Simulation summary

With PET-OMat-S (machine-learned potential), we obtain for Zr<sub>2</sub>TaC (P6<sub>3</sub>/mmc, No. 194) a V/N of 17.2 Å3/atom.

Calculations on a two-dimensional structure of indium monotelluride (InTe) (on the lattice of InSe) with HSE yield a VBM depth below vacuum of 5.40 eV.

Calculations on SiC (P63mc) (-0.8% biaxial strain in the (0001) plane) with PET-OMAD-S (machine-learned potential) yield a V/N of 10.2 Å3/atom. In the lab, unstrained SiC (R3m) shows a volume of 10.33 Å³/atom (diffraction).

With GGA-PBE, we obtain for ZnPbPSb (Pmm2, No. 25) a calculated density of 6.035 g/cc, an average nearest-neighbor distance of 2.564 angstrom, an a-axis lattice constant of 4.337 angstrom, a lattice parameter b of 4.381 angstrom, a unit cell dimension c of 6.160 angstrom and a ⟨d<sub>NN</sub>⟩ (Pb site, 4-fold coordination) of 2.808 angstrom.

With PBE+D3(BJ), we obtain for SnSTe (R3m) (at 2 GPa) a V/N of 24.4 Å3/atom.

Calculations on CoAl (R-3m) with r²SCAN (remark: doubtful: it includes the strain energy of another functional's geometry) yield an energy relative to the CsCl-type phase of 344.9 meV atom⁻¹.

With vdW-DF-cx, we obtain for Mg<sub>4</sub>PbSi (R3m, No. 160) a formation energy per atom of 0.04 eV atom⁻¹.

With vdW-DF-cx, we obtain for w-BN (P63mc) (+0.8% biaxial strain in the (11-20) plane) a harmonic average of the effective mass of holes over crystal directions of 0.694 m_0, a strain energy E<sub>s</sub> of 2.490 meV atom⁻¹ and an average of the two in-plane principal stresses (tension taken as positive) of 8.201 GPa.

With r²SCAN+rVV10, we obtain for half-Heusler YNiBi (+1.5% biaxial strain in the (001) plane) a strain energy E<sub>s</sub> of 6.317 meV atom⁻¹ and an average of the two in-plane principal stresses (tension taken as positive) of 2.964 GPa.

With GGA-PBE, we obtain for CaMnF<sub>4</sub> (I4/mcm, No. 140) a V/N of 13.4 Å3/atom.

Calculations on In<sub>5</sub>AlN<sub>4</sub>P<sub>2</sub> (Cm, No. 8) (+2.4% uniaxial strain along [100]) with GGA-PBE yield a maximum first-shell bond length around aluminum of 2.043 angstrom and a mean strain normal to the load axis of -0.684 %.

Calculations on HfTiN<sub>2</sub> (P4/mmm, No. 123) (-1.6% uniaxial strain along [110]) with GGA-PBEsol yield a lowest optical phonon frequency at Γ (imaginary shown as negative) of 203.1 cm⁻¹.

Calculations on NiCuAl<sub>2</sub> (P4/mmm, No. 123) with MACE-MPA-0 (machine-learned potential) yield a polycrystalline shear modulus in the Voigt-Reuss-Hill approximation of 50.85 GPa, an isotropic Young's modulus in the Voigt–Reuss–Hill (VRH) scheme of 136.8 GPa, a stiffness matrix element C11 of 182.0 GPa, a stiffness matrix element C12 of 128.7 GPa, a stiffness matrix element C13 of 136.2 GPa and a stiffness matrix element C33 of 162.6 GPa.

Calculations on Mo<sub>2</sub>NbN<sub>3</sub> (P-6, No. 174) with LAK yield a V/N of 11.4 Å3/atom.

With GGA-PBEsol, we obtain for InAlSb<sub>2</sub> (I-42d, No. 122) a lowest optical phonon frequency at Γ (imaginary shown as negative) of 45.43 cm⁻¹.

With rev-vdW-DF2, we obtain for InPO<sub>3</sub> (R3m, No. 160) (remark: doubtful) a ⟨d<sub>NN</sub>⟩ (In site, 3-fold coordination) of 2.255 angstrom.

With GGA-PBEsol, we obtain for AlGaN<sub>2</sub> (R3m, No. 160) a formation energy per atom of -1.04 eV atom⁻¹.

With WC, we obtain for iron(II) oxide (FeO) (Fm-3m, No. 225) a D(E) averaged from about 0.2 eV below to about 0.2 eV above E<sub>F</sub> of 0.624 states/eV per atom, an average Fermi velocity of 3.123 10⁵ m/s, a near-E<sub>F</sub> spin polarization of -98.88 % and a largest single-site spin moment (m<sub>max</sub>) of 3.408 Bohr magnetons. Experimentally, it has an ordered moment of 4.03 μB (for Fe, for the composition Fe₀.₉₉O, at 8 K, by neutron diffraction, on a powder).

With r²SCAN+rVV10, we obtain for ScGe<sub>2</sub>SbTe<sub>5</sub> (P3m1, No. 156) a harmonic average of the effective mass of holes over crystal directions of 0.085 m_0.

With rev-vdW-DF2, we obtain for Mn<sub>2</sub>PBr (R3m, No. 160) an average Fermi velocity of 2.033 10⁵ m/s and a largest single-site spin moment (m<sub>max</sub>) of 3.465 Bohr magnetons.

Calculations on tetragonal barium titanate (-0.5% uniaxial strain along [001]) with GW (G0W0 from PBEsol) yield a calculated band gap of 3.41 eV. Measurements on BaTiO3 (P4mm) find a band gap of 3.3 eV (n-type).

Calculations on chalcopyrite ZnSiP2 (I-42d) (on the lattice of ZnGeP2) with GGA-PBEsol yield an average nearest-neighbor distance of 2.315 angstrom and a ⟨d<sub>NN</sub>⟩ (Si site, 4-fold coordination) of 2.290 angstrom.

With GGA-PBEsol, we obtain for alpha-cobalt (P6<sub>3</sub>/mmc, No. 194) (+1.2% biaxial strain in the (0001) plane) an a-axis lattice constant of 2.484 angstrom, a unit cell dimension c of 3.935 angstrom, a calculated density of 9.310 g/cc, an average nearest-neighbor distance of 2.435 angstrom, a min. Co–1NN distance of 2.435 angstrom and a maximum first-shell bond length around cobalt of 2.484 angstrom. Experimentally, unstrained Co (hcp, P63/mmc) has a = 2.51, c = 4.068 Å (298 K). Experimentally, unstrained Co (hexagonal, P63/mmc) has a density of 8.92 g/cm³.

Calculations on CuIn<sub>3</sub> (Immm, No. 71) with DFT-LDA (remark: doubtful) yield an average Fermi velocity of 10.76 10⁵ m/s.